Formula  Space group  Case  experimental value  Functional  Remark  Computed electronic band gap [eV]
AlGa2As2Sb  I-4m2  -  -  PBE+D3(BJ)  doubtful: the gap is so narrow that the bands may be crossed or inverted  0.1
Ti3ZrO8  I-42m  -  -  mBJ  -  3.4
hexagonal close-packed Ni  -  (10-10) face, slab thickness = 6.4 Å  bulk Ni (Fm-3m): band gap 0 eV (a metal, no gap)  DFT (PBEsol)  -  0.0
CdSnSSe  R3m  2D sheet, thickness of 2 layers  -  DFT (LDA)  -  0.7
SnSiGe2S8  C2  -  -  HSE06@PBE  -  2.6
ZnMgTe2  P3m1  (11-20) face, slab thickness = 11.2 Å  -  PW91  -  2.0
HfSn2  P6222  (0001) surface, 5.1 Å film  -  DFT (PBE)  -  0.0
wurtzite SnC  P63mc  (11-20) face, H-passivated thin film, t = 3.5 Å  -  HSE06@PBE  -  4.6
Ni6GeSi  P4/mmm  -  -  SCAN  -  0.0
FeB-type HfSi  Pnma  (010) face, slab thickness = 7.5 Å  -  LDA (VWN)  -  0.0
1T-HfS2  -  -  band gap 1.96 eV (indirect)  hybrid DFT (HSE06)  -  1.6
zincblende ZnS  -  -  band gap 3.67 eV (zinc-blende, 298 K, direct, optical absorption)  DFT (PBEsol)  -  2.1
ZnCdTe2  I-42d  -  -  hybrid DFT (HSE06)  -  1.9
CuYAs2  P4/nmm  (100) face, slab thickness = 7.7 Å  -  DFT (r2SCAN)  -  0.0
inverse Heusler AlCoCr2  -  (110) face, slab thickness = 4.0 Å  -  DFT (PBE)  doubtful  0.0
Al2GaSb2As  Imm2  (100) face, slab thickness = 10.7 Å  -  HSE06@PBE  -  1.3
Cu5Au  P2/m  -  -  DFT (PBE)  -  0.0
wurtzite LiCl  -  -  LiCl (NaCl structure, Fm-3m): band gap 9.4 eV  hybrid DFT (HSE06)  -  7.3
Al2AsP  P-4m2  -  -  DFT (PBEsol)  -  1.1
NiLaBN  P4/nmm  (100) face, slab thickness = 3.8 Å  bulk NiLaBN (P4/nmm): band gap 0 eV (a metal, no gap)  DFT (PBE)  -  0.0
WMo2S4TeSe  -  sheet  -  PBE+rVV10L  -  1.7
B2 CoAl  Pm-3m  -  band gap 0 eV (metallic, no gap)  rSCAN  doubtful  0.0
cotunnite-type CaH2  Pnma  (100) face, slab thickness = 8.9 Å  -  DFT (PBE)  -  3.2
ZnMgO2  -  (110)-cut slab, film thickness ~8 Å, {100}-oriented with respect to the parent cubic axes, Sn in place of the outermost Zn  -  DFT (PBEsol)  -  1.8